Computed values

Calculations on Ag2TlVO4 (silver thallium vanadium oxide) (Pmn21) with PBE+U yield a unit cell dimension a of 8.002 angstrom, a length of lattice vector b of 5.738 angstrom and a lattice parameter c of 5.777 angstrom. Calculations on Pd3Au2CuSn2 (Pmm2) with DFT-PBEsol yield a unit cell dimension a of 4.578 angstrom, a length of lattice vector b of 5.839 angstrom, a lattice parameter c of 4.864 angstrom, a density of 12.95 g/cm³ and an average nearest-neighbor distance of 2.792 angstrom. Calculations on intermetallic Fe2PtNi (P2/m) with DFT-PBE yield a unit cell dimension a of 4.466 angstrom, a length of lattice vector b of 2.663 angstrom, a lattice parameter c of 4.525 angstrom, a density of 11.89 g/cm³, an average nearest-neighbor distance of 2.600 angstrom and a lattice angle β of the conventional cell of 108.4 deg. Calculations on Ba3Mn2O6 (barium manganese oxide) (R-3c) with PBE+U yield a unit cell dimension a of 10.21 angstrom and a lattice parameter c of 11.36 angstrom. With DFT-PBEsol, we obtain for intermetallic Au3CdPb (P3m1) ([11-20] axis strained uniaxially by -1.5%) a unit cell dimension a of 4.638 angstrom, a lattice parameter c of 5.858 angstrom, a density of 14.07 g/cm³, an average nearest-neighbor distance of 2.814 angstrom, a shortest Pb–neighbor distance in the first coordination shell of 2.852 angstrom and a longest Pb bond length in the first coordination shell of 3.524 angstrom. Calculations on intermetallic Hf13Cr6Fe7 (R-3m) with DFT-PBE yield a unit cell dimension a of 5.022 angstrom and a lattice parameter c of 57.66 angstrom. Calculations on intermetallic Ag11CuSn4 (Amm2) with DFT-PBE yield a unit cell dimension a of 4.799 angstrom, a length of lattice vector b of 12.03 angstrom, a lattice parameter c of 10.55 angstrom, a density of 9.397 g/cm³, an average nearest-neighbor distance of 2.946 angstrom and a shortest Sn–neighbor distance in the first coordination shell of 2.946 angstrom. With DFT-r2SCAN, we obtain for Pt2HgTe3 (platinum mercury telluride) (P-3m1) a unit cell dimension a of 7.956 angstrom, a lattice parameter c of 5.564 angstrom, a density of 10.60 g/cm³, an average nearest-neighbor distance of 2.681 angstrom, a shortest Pt–neighbor distance in the first coordination shell of 2.630 angstrom and a longest Pt bond length in the first coordination shell of 2.894 angstrom. Calculations on Cd3S2Se (P2/m) with DFT-PBEsol yield a unit cell dimension a of 6.726 angstrom, a length of lattice vector b of 3.873 angstrom, a lattice parameter c of 9.510 angstrom, a density of 6.439 g/cm³, an average nearest-neighbor distance of 2.717 angstrom and a lattice angle β of the conventional cell of 90.00 deg. Calculations on BaSnCO (P3m1) (pressurized to 1 GPa) with DFT-PBEsol yield a unit cell dimension a of 3.758 angstrom, a lattice parameter c of 6.534 angstrom, a density of 5.903 g/cm³, an average nearest-neighbor distance of 2.218 angstrom, a shortest Ba–neighbor distance in the first coordination shell of 2.402 angstrom and a longest Ba bond length in the first coordination shell of 2.402 angstrom. Calculations on Sr4AgCuO8 (strontium silver copper oxide) (C2/m) (-1.5% equibiaxial strain in (001)) with DFT-PBE yield a unit cell dimension a of 12.85 angstrom, a length of lattice vector b of 3.963 angstrom, a lattice parameter c of 8.056 angstrom, a density of 5.507 g/cm³, an average nearest-neighbor distance of 2.102 angstrom and a shortest O–neighbor distance in the first coordination shell of 1.939 angstrom. With DFT-r2SCAN, we obtain for Hf3Nb2C5 (R-3m) a unit cell dimension a of 3.231 angstrom, a lattice parameter c of 39.64 angstrom, a density of 10.86 g/cm³, an average nearest-neighbor distance of 2.276 angstrom, a shortest C–neighbor distance in the first coordination shell of 2.261 angstrom and a longest C bond length in the first coordination shell of 2.307 angstrom. Calculations on Ag3Ni2In (P-6m2) with DFT-r2SCAN yield a unit cell dimension a of 2.900 angstrom, a lattice parameter c of 13.00 angstrom, a density of 9.746 g/cm³, an average nearest-neighbor distance of 2.691 angstrom, a shortest In–neighbor distance in the first coordination shell of 2.632 angstrom and a longest In bond length in the first coordination shell of 2.900 angstrom. Calculations on fluorite-type cobalt disilicide ([111] axis strained uniaxially by -1%) with DFT-PBE yield a unit cell dimension a of 5.350 angstrom, a density of 4.994 g/cm³, an average nearest-neighbor distance of 2.308 angstrom, a shortest Co–neighbor distance in the first coordination shell of 2.308 angstrom, a longest Co bond length in the first coordination shell of 2.319 angstrom and a strain averaged over the two transverse directions of 0.268 %. When unstrained CoSi2 (CaF2 type (C1), Fm-3m) is measured, a = 5.367 Å (X-ray diffraction). When unstrained CoSi2 (cubic, Fm-3m) is measured, the density is 4.95 g/cm³. With rev-vdW-DF2, we obtain for Ti2Mo2SeTe7 (P3m1) (-2.4% equibiaxial strain in (0001)) a unit cell dimension a of 3.521 angstrom, a lattice parameter c of 28.02 angstrom, a density of 6.954 g/cm³, an average nearest-neighbor distance of 2.712 angstrom, a shortest Mo–neighbor distance in the first coordination shell of 2.732 angstrom and a longest Mo bond length in the first coordination shell of 2.736 angstrom. Calculations on lanthanum dititanate pyrochlore with DFT-PBEsol yield a unit cell dimension a of 10.37 angstrom, a density of 5.792 g/cm³, an average nearest-neighbor distance of 2.054 angstrom, a shortest Ti–neighbor distance in the first coordination shell of 1.982 angstrom and a longest Ti bond length in the first coordination shell of 1.982 angstrom. In the lab, La2Ti2O7 (monoclinic layered perovskite, P21) shows a density of 5.78 g/cm³ (theoretical density from unit cell). Calculations on monoclinic arsenic telluride with r2SCAN+D3(BJ) yield a unit cell dimension a of 14.57 angstrom, a length of lattice vector b of 4.018 angstrom, a lattice parameter c of 9.972 angstrom, a density of 6.083 g/cm³, an average nearest-neighbor distance of 2.703 angstrom and a lattice angle β of the conventional cell of 94.97 deg. Experimentally, As2Te3 (C2/m) has a = 14.342, b = 4.016, c = 9.89 Å (300 K, powder X-ray diffraction, on the paper's own axes) and a density of 6.25 g/cm³ (monoclinic). Calculations on BiSbSe2Te (R3m) (-1.2% equibiaxial strain in (0001)) with PBE+D3(BJ) yield a unit cell dimension a of 4.121 angstrom, a lattice parameter c of 29.13 angstrom, a density of 7.164 g/cm³, an average nearest-neighbor distance of 2.896 angstrom, a shortest Sb–neighbor distance in the first coordination shell of 2.813 angstrom and a longest Sb bond length in the first coordination shell of 3.128 angstrom. In experiments on unstrained BiSbSe2Te (R3m), a = 4.16, c = 29.41 Å (powder XRD of crushed crystals). Calculations on intermetallic Er5Co6In11 (Cmmm) with DFT-PBE yield a unit cell dimension a of 14.52 angstrom, a length of lattice vector b of 14.53 angstrom and a lattice parameter c of 4.283 angstrom. Calculations on Na3GdBr6 (sodium gadolinium bromide) (R3) ([0001] axis strained uniaxially by +0.75%) with DFT-PBE yield a unit cell dimension a of 7.446 angstrom, a lattice parameter c of 20.35 angstrom, a density of 3.598 g/cm³, an average nearest-neighbor distance of 2.887 angstrom, a shortest Br–neighbor distance in the first coordination shell of 2.842 angstrom and a longest Br bond length in the first coordination shell of 3.119 angstrom. Calculations on In6GaAs7 (indium gallium arsenide) (R3m) (+1% equibiaxial strain in (0001)) with DFT-PBE yield a unit cell dimension a of 4.379 angstrom, a lattice parameter c of 73.92 angstrom, a density of 5.207 g/cm³, an average nearest-neighbor distance of 2.649 angstrom, a shortest As–neighbor distance in the first coordination shell of 2.497 angstrom and a longest As bond length in the first coordination shell of 2.686 angstrom. Calculations on yttrium orthoaluminate (YAlO3) (R-3c) with DFT-PBE yield a unit cell dimension a of 5.299 angstrom, a lattice parameter c of 12.74 angstrom, a density of 5.271 g/cm³, an average nearest-neighbor distance of 1.973 angstrom, a shortest Y–neighbor distance in the first coordination shell of 2.245 angstrom and a longest Y bond length in the first coordination shell of 2.245 angstrom. In the lab, YAlO3 (perovskite, Pnma) shows a density of 5.35 g/cm³ (from unit-cell volume). With DFT-PBE, we obtain for GeWO5 (I4mm) (pressurized to 4 GPa) a unit cell dimension a of 5.081 angstrom, a lattice parameter c of 8.708 angstrom, a density of 4.971 g/cm³, an average nearest-neighbor distance of 1.805 angstrom, a shortest O–neighbor distance in the first coordination shell of 1.792 angstrom and a longest O bond length in the first coordination shell of 1.860 angstrom. Calculations on zinc-blende CdTe (F-43m) with DFT-PBE yield a unit cell dimension a of 6.619 angstrom, a density of 5.496 g/cm³ and an average nearest-neighbor distance of 2.866 angstrom. In the lab, it shows a = 6.482 Å (zincblende, 298 K) and a density of 5.849 g/cm³. With DFT-PBEsol, we obtain for β-cristobalite silica (Fd-3m) a unit cell dimension a of 7.435 angstrom, a density of 1.942 g/cm³, an average nearest-neighbor distance of 1.610 angstrom, a shortest Si–neighbor distance in the first coordination shell of 1.610 angstrom and a longest Si bond length in the first coordination shell of 1.610 angstrom. In experiments on it, a = 7.13 Å (high cristobalite, high-temperature cubic phase) and the density is 2.2 g/cm³ (β-cristobalite (high), high-temperature phase). With DFT (LDA), we obtain for HFeSe2 (Pnnm) (+4.5% equibiaxial strain in (100)) a unit cell dimension a of 4.956 angstrom, a length of lattice vector b of 6.001 angstrom, a lattice parameter c of 3.740 angstrom, a density of 6.414 g/cm³, an average nearest-neighbor distance of 1.879 angstrom and a shortest Se–neighbor distance in the first coordination shell of 1.705 angstrom. Calculations on Co3ZnCr2O8 (cobalt zinc chromium oxide) (C2) with PBE+U yield a unit cell dimension a of 10.32 angstrom, a length of lattice vector b of 5.963 angstrom, a lattice parameter c of 5.967 angstrom and a lattice angle β of the conventional cell of 125.3 deg. With DFT-PBEsol, we obtain for CuPd5P2As2 (Fmm2) (+2.4% equibiaxial strain in (010)) a unit cell dimension a of 7.867 angstrom, a length of lattice vector b of 7.948 angstrom, a lattice parameter c of 11.26 angstrom, a density of 7.618 g/cm³, an average nearest-neighbor distance of 2.384 angstrom and a shortest Cu–neighbor distance in the first coordination shell of 2.346 angstrom. With rev-vdW-DF2, we obtain for W3MoSe4Te4 (P3m1) a unit cell dimension a of 3.416 angstrom, a lattice parameter c of 27.21 angstrom, a density of 8.896 g/cm³ and an average nearest-neighbor distance of 2.629 angstrom. Calculations on SnGeHf2O8 (Cmm2) with DFT-PBE yield a unit cell dimension a of 6.735 angstrom, a length of lattice vector b of 6.744 angstrom, a lattice parameter c of 6.341 angstrom, a density of 7.799 g/cm³, an average nearest-neighbor distance of 2.002 angstrom and a shortest Ge–neighbor distance in the first coordination shell of 1.945 angstrom. With DFT-r2SCAN, we obtain for C40 niobium disilicide a unit cell dimension a of 4.794 angstrom, a lattice parameter c of 6.575 angstrom, a density of 5.674 g/cm³ and an average nearest-neighbor distance of 2.575 angstrom. Experimentally, NbSi2 (P6422) has a = 4.795 Å (hexagonal) and a density of 5.7 g/cm³ (hexagonal, 298 K). With DFT-PBE, we obtain for intermetallic ScHf3 (P63/mmc) ([0001] axis strained uniaxially by +1.6%) a unit cell dimension a of 6.413 angstrom, a lattice parameter c of 5.127 angstrom, a density of 10.56 g/cm³, an average nearest-neighbor distance of 3.161 angstrom, a shortest Sc–neighbor distance in the first coordination shell of 3.164 angstrom and a longest Sc bond length in the first coordination shell of 3.206 angstrom.